Compound & Space group & System & Functional & Remark & Result & lab value \\
\hline
face-centered cubic Ti & - & at 12 GPa & SevenNet-l3i5 (machine-learned potential) & - & atomic volume 16 Å^3/atom & Ti (P63/mmc) at ambient pressure: volume 17.64 Å³/atom (diffraction) \\
galena (PbS) & Fm-3m & - & DFT (r2SCAN) & - & a 5.975 angstrom; density 7.450 g/cc; mean NN distance 2.987 angstrom; min. Pb–1NN distance 2.987 angstrom; d$_{max}$ from Pb to its first coordination shell 2.987 angstrom & a = 5.94 Å (cubic), density 7.5 g/cm³ (300 K) \\
rhombohedral KNbO$_{3}$ & R3m & +1% uniaxial strain along [0001] & DFT (PBEsol) & without LO-TO splitting & highest optical phonon frequency at Γ 576 1/cm & unstrained KNbO3 (R3m): highest zone-centre phonon 600 cm⁻¹ (A1(TO) frequency) \\
TiSiC$_{2}$ & P$\bar{4}$m2 & - & DFT (PBEsol) & - & B$_{0}$ 190 GPa & - \\
Ta$_{2}$NbN$_{3}$ & R32 & +3.6% biaxial strain in the (0001) plane, other dimensions held & MACE-MPA-0 (machine-learned potential) & - & total energy per atom referenced to zero strain 78.48 meV atom⁻¹; average in-plane normal stress (+ tensile, − compressive) 29.52 GPa & - \\
TiNb$_{2}$ & P$\bar{3}$m1 & - & DFT (PBEsol) & - & calculated E$_{gap}$ 0.0 eV & - \\
HgH2 & P42/mnm & - & PET-MAD-S 1.6 (machine-learned potential) & - & atomic volume 16 Å^3/atom & - \\
Ti$_{3}$MoAl$_{2}$N$_{2}$ & P3m1 & - & DFT (PBEsol) & - & atomic volume 13 Å^3/atom & - \\
ZrWN & P3m1 & on the lattice of TiWN & DFT (PBEsol) & - & mean density of states in a window of roughly ±0.2 eV centred on E$_{F}$ 0.307 states/eV per atom; mean Fermi speed 6.783 10⁵ m/s; Drude plasma energy ħω_p averaged over directions 5.798 eV; in-plane Drude plasma frequency 5.439 eV; free-carrier plasma energy in the c direction 6.455 eV; directionally averaged resistivity–mean free path product 10.75 10⁻¹⁶ Ω m² & - \\
D022 TiAl3 & I4/mmm & +1.5% biaxial strain in the (001) plane & DFT (PBEsol) & - & product of resistivity and electron mean free path in the ab plane 14.16 10⁻¹⁶ Ω m²; product of resistivity and electron mean free path along the c direction 14.59 10⁻¹⁶ Ω m²; total energy per atom referenced to zero strain 5.989 meV atom⁻¹; average in-plane normal stress (+ tensile, − compressive) 3.799 GPa & - \\
CaCN$_{2}$ & R$\bar{3}$m & - & DFT (PBE) & - & directional harmonic mean hole mass ⟨1/m$_{h}$*⟩⁻¹ 0.875 m_e & - \\
PtCuAl$_{2}$ & P$\bar{6}$m2 & - & DFT (r2SCAN) & doubtful & mean Fermi speed 6.996 10⁵ m/s & - \\
hcp Mg & P63/mmc & - & DFT (r2SCAN) & - & lowest q = 0 optical phonon frequency ν$_{opt}$ (minus sign if imaginary) 134.0 1/cm; basal-plane ρ$_{e}$-ph at 300 K 4.380 μΩ cm; phonon-limited resistivity along the c axis at 300 K 3.739 μΩ cm; dimensionless electron–phonon coupling λ$_{el}$-ph 0.230; conduction-electron mean free path at 300 K 26.90 nm & resistivity 4.5 μΩ cm (hexagonal, single crystal, in the basal plane, 298 K), resistivity 3.8 μΩ cm (hexagonal, single crystal, along c, 298 K), electron–phonon coupling constant 0.29 (hcp, tunnelling, proximity tunnel effect) \\
wurtzite ZnO & P63mc & -1% biaxial strain in the (0001) plane & DFT (r2SCAN) & - & directional harmonic mean hole mass ⟨1/m$_{h}$*⟩⁻¹ 0.567 m_e; total energy per atom referenced to zero strain 1.660 meV atom⁻¹; average in-plane normal stress (+ tensile, − compressive) -2.159 GPa & unstrained ZnO (wurtzite, P63mc): hole mass 0.59 m_e \\
AuIn$_{2}$Sn & P$\bar{6}$m2 & - & DFT (r2SCAN) & - & atomic volume 25 Å^3/atom & - \\
AlPS$_{4}$ & I$\bar{4}$ & - & SCAN & - & formation energy from the elements -0.7 eV atom⁻¹ & - \\